DFT results

| formula | space group | case | method | mean atomic volume [Å3/atom] | observed |
|---|---|---|---|---|---|
| Sn$_2$STe | P4/mmm | - | RPBE | 30.3 | - |
| rhombohedral Sb | R-3m | - | SCAN | 30.0 | volume 30.20 Å³/atom (diffraction) |
| Te2MoO9 | P4/mmm | at 2.5 GPa | PBE | 13.8 | - |
| CdSb (cadmium antimonide) | Pbca | biaxially strained by +1% in the (001) plane | PBE | 30.6 | unstrained CdSb (Pbca): volume 28.46 Å³/atom (diffraction) |
| tungsten titanium silicide WTi$_3$Si$_4$ | Pmm2 | external pressure of 2 GPa | PBEsol | 14.3 | - |
| K$_2$PtF$_6$ (potassium hexafluoroplatinate(IV)) | P$\bar{3}$m1 | - | optB88-vdW | 14.3 | volume 14.81 Å³/atom (diffraction) |
| tin silicide SnSi$_{11}$ | C222 | - | r2SCAN | 16.3 | - |
| W$_4$Mo intermetallic | R$\bar{3}$m | biaxially strained by +2% in the (0001) plane | PET-OMAD-S (machine-learned potential) | 16.0 | - |